| compound | symmetry | case | functional | remark | result | lab value |
|---|---|---|---|---|---|---|
| Al2PSb | R3m | at 4 GPa | DFT-PBEsol | - | calculated bandgap energy 0.2 eV | - |
| YZrPSe | R3m, no. 160 | - | SCAN+rVV10 | - | average DOS within approximately ±0.2 eV of the Fermi level 0.276 states/eV per atom; average Fermi velocity 3.270 10⁵ m/s | - |
| NbTaAl<sub>6</sub> | C2/m, no. 12 | - | DFT-PBEsol | - | Debye temperature Θ<sub>D</sub> from the average sound velocity 572.6 K | - |
| InGaAsSb | P4mm, no. 99 | under biaxial strain of +1.5% in the (001) plane, other dimensions fixed | DFT-HSE06 | - | average DOS within approximately ±0.2 eV of the Fermi level 0.325 states/eV per atom; average Fermi velocity 8.860 10⁵ m/s; strain energy 4.229 meV atom⁻¹; half-trace of the in-plane stress tensor (compression negative) 1.569 GPa | - |
| germanium dioxide | Fm-3m, no. 225 | - | MACE-MPA-0 (machine-learned potential) | - | total energy with respect to the Pa-3 structure 340.4 meV atom⁻¹ | - |
| In3Al2N3P2 | R3m | - | PET-OMat-S (machine-learned potential) | - | VRH shear modulus G 36.22 GPa; E<sub>VRH</sub> 96.32 GPa; elastic stiffness constant C<sub>11</sub> 139.9 GPa; elastic stiffness constant C<sub>12</sub> 66.70 GPa; elastic stiffness constant C<sub>13</sub> 59.09 GPa; elastic stiffness constant C<sub>33</sub> 207.9 GPa | - |
| WPt3 | Pm-3m | - | CHGNet 0.3.0 (machine-learned potential) | without LO-TO splitting | top zone-centre optical mode 119 1/cm | - |
| CdZnSe<sub>2</sub> | R3m, no. 160 | +2% (0001) biaxial strain | PBEsol+D3 | - | calculated lowest direct bandgap 0.590 eV | unstrained CdZnSe2 (alloy, F-43m): band gap 2.1 eV (experimental value quoted from Adachi's 2009 compilation) |
| Nb<sub>3</sub>MoRu<sub>2</sub> | Cmmm, no. 65 | +0.75% (001) biaxial strain | PET-MAD-S 1.6 (machine-learned potential) | - | lowest ω<sub>opt</sub>(Γ) (< 0 if imaginary) 111.2 1/cm | - |
| K2Li2PtO4 | C2/m | - | DFT-HSE06 | without LO-TO splitting | top zone-centre optical mode 716 1/cm | - |
| Cu2ZnBr4 | I-42m | - | r2SCAN+D3(BJ) | - | E<sub>form</sub> -0.8 eV atom⁻¹ | - |
| Ru<sub>2</sub>TiCN<sub>2</sub> | I4/mmm, no. 139 | lattice parameters set to Hf<sub>2</sub>TiCN<sub>2</sub> values | DFT-r2SCAN | - | nearest-neighbor distance averaged over all atoms 2.154 Å; avg. NN distance at the Ru site (6 neighbors) 2.241 Å | - |
| LaTaN<sub>2</sub>O | Pmc2<sub>1</sub>, no. 26 | - | DFT-PBEsol | without LO-TO splitting | top zone-centre optical mode 910 1/cm | - |
| HfSe<sub>2</sub>BrCl | P1, no. 1 | - | rVV10 | - | directionally averaged hole effective mass (harmonic mean) 1.523 m_0; VRH shear modulus G 14.14 GPa; E<sub>VRH</sub> 36.01 GPa; maximum phonon frequency at Γ (simulation cell) 293.2 1/cm; energy relative to the composition-weighted average of HfSe<sub>2</sub>Cl<sub>2</sub> and HfSe<sub>2</sub>Br<sub>2</sub> in their P-1 forms 4.415 meV atom⁻¹; Poisson's ratio (Voigt–Reuss–Hill average) 0.273 | - |
| TiNiGe | Pnma, no. 62 | -0.75% (001) biaxial strain | DFT-PBEsol | - | strain energy 1.471 meV atom⁻¹; half-trace of the in-plane stress tensor (compression negative) -2.352 GPa | - |
| scandium tantalate | P2<sub>1</sub>/c, no. 14 | - | r2SCAN+D3(BJ) | - | calculated bandgap energy 3.2 eV | - |